Co2(AsO4)(OH) (Pnnm): calculated and measured properties

### Volume
| source | value | notes |
|---|---|---|
| measured | 11.88 Å³/atom | 293 K, diffraction |
| r²SCAN+U | 12.04 Å³/atom | calculated |